First-principles data

Task: estimate the r2SCAN result for SrNbF6 [Fm-3m].
Answer: isotropic shear modulus μ (Hill approximation) 18.38 GPa, E_VRH 49.47 GPa, second-order elastic constant C11 143.8 GPa, second-order elastic constant C12 8.48 GPa, second-order elastic constant C44 4.41 GPa and ν_VRH 0.346

Q: What does PBEsol give for tetragonal BaYFe4O7?
A: The computed band-gap energy is 0.0 eV.

Q: What does LDA give for MgFe2B2 [I4/mmm]?
A: The formation energy is -0.3 eV atom⁻¹.

Q: What does SevenNet-0 (machine-learned potential) give for Ta2WCo5 [Pmmm] (at 12 GPa)?
A: The V/N is 12 Å^3/atom.

Q: What does v2-sregTM give for VHfTaSe6 [R3]?
A: The density of states within about 0.2 eV of the Fermi energy is 0.412 states/eV per atom, the near-EF spin polarization is 69.51 % and the maximum spin magnetic moment on a single atom is 1.664 μB.

Q: What does HISS give for SrWNiAs2 [I-4m2]?
A: The computed band-gap energy is 0.0 eV.

Task: estimate the GAM result for Sn2SSe [P-4m2] (remark: doubtful: it relaxed to a cell whose proportions differ from the given one's by over 8%).
Answer: formation energy -0.1 eV atom⁻¹

Q: What does optB88-vdW give for LaNiAl [P-6m2]?
A: The density of states within about 0.2 eV of the Fermi energy is 0.958 states/eV per atom, the average Fermi velocity is 3.549 10⁵ m/s, the second-order elastic constant C11 is 83.58 GPa, the second-order elastic constant C12 is 104.5 GPa, the second-order elastic constant C13 is 55.99 GPa and the second-order elastic constant C33 is 80.80 GPa.

Task: estimate the PBEsol result for YTaN2O [Pmc21] (at 10 GPa).
Answer: me* 1.16 m_e

Task: estimate the MACE-MPA-0 (machine-learned potential) result for ZrRuIr2 [P4/mmm].
Answer: isotropic shear modulus μ (Hill approximation) 128.9 GPa, E_VRH 329.6 GPa, second-order elastic constant C11 359.7 GPa, second-order elastic constant C12 194.6 GPa, second-order elastic constant C13 190.1 GPa and second-order elastic constant C33 360.1 GPa

Task: estimate the MS2 result for NbSn2S2Se4 [P3m1] (+2.4% biaxial strain in the (0001) plane).
Answer: density of states within about 0.2 eV of the Fermi energy 0.577 states/eV per atom

Task: estimate the r2SCAN result for Ba2Hg4Si3GeO14 [Pm].
Answer: computed band-gap energy 1.3 eV

Task: estimate the SevenNet-l3i5 (machine-learned potential) result for Co2Fe5Pd3 [P2/m].
Answer: isotropic shear modulus μ (Hill approximation) 44.53 GPa, E_VRH 121.4 GPa, ν_VRH 0.363, vL (polycrystal) 4.753 km s⁻¹, polycrystalline transverse sound velocity 2.206 km s⁻¹ and Debye characteristic temperature from elastic data 314.6 K

Task: estimate the PET-MAD-S 1.6 (machine-learned potential) result for Ti2WB2 [P4/mbm].
Answer: V/N 12 Å^3/atom

Q: What does PBEsol give for Ti4VIn3 [I4/mmm]?
A: The formation energy is -0.1 eV atom⁻¹.

Task: estimate the optPBE-vdW result for Cu3Mo13 [Amm2].
Answer: computed band-gap energy 0.0 eV

Q: What does HSE06 give for InAl4N2P3 [R3m] (+2% biaxial strain in the (0001) plane, other dimensions held)?
A: The avg. NN distance rNN is 2.129 Å, the shortest bond length from P to its first coordination sphere is 2.320 Å and the maximum distance from P to its first-shell neighbors is 2.554 Å.

Q: What does PBEsol give for HfZrTa2NbC5 [Imm2]?
A: The computed band-gap energy is 0.0 eV.

Task: estimate the mBEEF result for C6H3F3 [C2/c] (at 6 GPa) (remark: doubtful).
Answer: directional harmonic mean hole mass ⟨1/mh*⟩⁻¹ 3.503 m_e

Q: What does HSE06 give for FeSbO4 [I41md] (+2.4% biaxial strain in the (001) plane, other dimensions held)?
A: The computed band-gap energy is 2.8 eV.

Q: What does PBEsol give for Sc5Ir4Pd [P4/mmm]?
A: The formation energy is -1.0 eV atom⁻¹.

Task: estimate the PBEsol result for AgInSe2 [R-3m] (+2% uniaxial strain along [11-20]).
Answer: V/N 22 Å^3/atom
Experimentally, unstrained AgInSe2 (I-42d) has a volume of 27.27 Å³/atom (diffraction).

Task: estimate the vdW-DF2 result for BeNi2Si [P4/mmm].
Answer: density of states within about 0.2 eV of the Fermi energy 0.480 states/eV per atom, average Fermi velocity 5.960 10⁵ m/s, isotropic shear modulus μ (Hill approximation) 38.48 GPa, E_VRH 106.6 GPa, second-order elastic constant C11 164.6 GPa and second-order elastic constant C12 154.8 GPa

Q: What does PET-OMat-S (machine-learned potential) give for SrPt2P2 [I4/mmm]?
A: The formation energy is -0.7 eV atom⁻¹.